Al8Sb5As3 (R3, no. 146) was studied in DFT (PBEsol), where its formation energy equals -0.12 eV atom⁻¹.
Within HSE12s+SOC, AlInAg2Cu2Zr2 (P-4m2, no. 115) (using the Zr2Pd2Ag2InAl cell parameters) (remark: doubtful: the k-mesh, or the interpolation on it, may be too coarse) is found to have a N(E) within ~0.2 eV of EF of 0.337 states/eV per atom.
HP3-silicon disulfide (under biaxial strain of -0.8% in the (100) plane) was studied in MACE-MPA-0 (machine-learned potential), where its strain energy Es equals 0.658 meV atom⁻¹ and its average in-plane stress (tensile positive) equals -0.578 GPa.
L10-ordered MnIr was studied in vdW-DF-C09, where its N(E) within ~0.4 eV of EF equals 1.087 states/eV per atom and its largest local spin magnetic moment μ_spin equals 2.539 μ_B.
In2CdF4 (I4/mmm) (+2.4% biaxial strain in the (001) plane) was studied in DFT-LDA, where its cell volume per atom equals 16.1 Å^3/atom.
Within rigid-ion Morse (force field), strontium zinc oxide (R-3m, no. 166) (under biaxial strain of +2.4% in the (0001) plane) (remark: doubtful: it relaxed to a cell whose proportions differ from the given one's by over 8%) is found to have a strain energy Es of 4.297 meV atom⁻¹ and an average in-plane stress (tensile positive) of 1.406 GPa.
Be2Ge2PAs3 (C2, no. 5) was studied in r²SCAN+D3(BJ), where its cell volume per atom equals 18.9 Å^3/atom.
Within DFT-LDA, Ni4Cr (I4/m, no. 87) (using the MoNi4 cell parameters) is found to have a N(E) within ~0.2 eV of EF of 1.349 states/eV per atom.
Within HSE06+D3, Te4AsP3Cl4 (P3m1, no. 156) is found to have a maximum phonon frequency at Γ (simulation cell) of 350.3 cm⁻¹.
Within SCAN, ZrCs2Se3 (Cmcm, no. 63) (remark: doubtful: it includes the strain energy of another functional's geometry) is found to have a formation energy of -1.61 eV atom⁻¹.
SnCoF6 (R-3, no. 148) was studied in r2SCAN meta-GGA, where its formation energy equals -2.56 eV atom⁻¹.
BeCN2 (I-4m2, no. 119) was studied in r2SCAN meta-GGA, where its calculated direct gap Eg,dir equals 4.564 eV.
In the lab, Pd2Si (P-62m) shows a band gap of 0 eV (a metal, no gap). Within DFT-LDA, palladium silicide (I4/mmm, no. 139) is found to have a calculated band-gap energy of 0.00 eV.
In4Se3S2 (C2/m) was studied in r²SCAN+D3(BJ), where its formation energy equals -0.67 eV atom⁻¹.
Within HSEsol, PbBeSb2 (I-42d, no. 122) (under biaxial strain of +1% in the (100) plane) is found to have a cell volume per atom of 28.5 Å^3/atom.
ZrNb2ReS8 (P3m1) was studied in rVV10 (remark: doubtful: two programs disagree under rVV10), where its magnetization M equals 0.09 Bohr magnetons per atom.
Within DFT (PBEsol), ScZrLa2Ge2 (Immm, no. 71) (8 GPa) is found to have a cell volume per atom of 22.2 Å^3/atom.
Within r2SCAN meta-GGA, GeSiC2 (P-4m2, no. 115) is found to have a lowest ω_opt(Γ) (< 0 if imaginary) of 296.3 cm⁻¹, a mean phonon thermal conductivity κph at a temperature of 300 K of 233.4 W/mK, a lattice contribution to the thermal conductivity normal to the c axis at 300 K of 254.3 W/mK, a c-axis phonon thermal conductivity κph at T = 300 K of 191.7 W/mK and a lattice thermal conductivity (κxx + κyy + κzz)/3 at 300 K with one isotope per element of 353.1 W/mK.
AuNCO (Cmcm, no. 63) was studied in HLE17 (remark: doubtful), where its harmonic mean of the directional hole effective masses equals 1.197 mₑ.
Within r2SCAN meta-GGA, scheelite-type barium tungstate (+1.2% shear deformation between [110] and [001]) is found to have a strain energy Es of 0.216 meV atom⁻¹ and a τ_shear of 0.343 GPa.
Within rMS-RPBEl, Fr4SeS5 (Cm, no. 8) is found to have a cell volume per atom of 43.2 Å^3/atom.
Zn4BeTe5 (R3m, no. 160) was studied in r²SCAN+D3(BJ)-ATM, where its harmonic mean of the directional hole effective masses equals 0.262 mₑ.
Within r2SCAN meta-GGA, K2Li2SeTe (P4mm) is found to have an average electron effective mass of 0.30 mₑ.
bixbyite indium(III) oxide (Ia-3, no. 206) (under biaxial strain of -1.2% in the (001) plane) was studied in DFT (PBEsol), where its lowest ω_opt(Γ) (< 0 if imaginary) equals 93.71 cm⁻¹.
In the lab, ZnCN2 (I-42d) shows a volume of 13.16 Å³/atom (293 K, diffraction). Within DFT-LDA, zinc cyanamide (R-3m, no. 166) is found to have a cell volume per atom of 10.1 Å^3/atom.
WNbZrN3 (P-3m1, no. 164) was studied in r2SCAN meta-GGA, where its phonon-limited in-plane resistivity ρab at 300 K equals 59.28 uOhm cm, its phonon-limited resistivity along the c axis at 300 K equals 156.4 uOhm cm, its λep equals 0.772 and its conduction-electron mean free path at 300 K equals 2.840 nm.
Within MACE-MPA-0 (machine-learned potential), GaRhSr (P4/nmm, no. 129) (under biaxial strain of +1.5% in the (001) plane) (remark: without LO-TO splitting) is found to have a maximum zone-center phonon frequency (no LO-TO splitting) of 203 cm⁻¹.
Within mBEEF, Ta3NbAs4 (C2) is found to have a calculated band-gap energy of 0.00 eV.
Within mBEEF, AlAuScLi (F-43m, no. 216) is found to have a calculated direct gap Eg,dir of 1.185 eV.
Within DFT (PBEsol), CuPdBa2 (Amm2, no. 38) is found to have a lowest ω_opt(Γ) (< 0 if imaginary) of 69.04 cm⁻¹, a λep of 0.341 and a conduction-electron mean free path at 300 K of 6.350 nm.
Cu3Pt2Sr (P6/mmm, no. 191) was studied in r2SCAN meta-GGA, where its formation energy equals -0.38 eV atom⁻¹.
Within BEEF-vdW, Ag2CaSe4 (I41/a, no. 88) (remark: doubtful: it relaxed to a cell whose proportions differ from the given one's by over 8%) is found to have a formation energy of -0.49 eV atom⁻¹.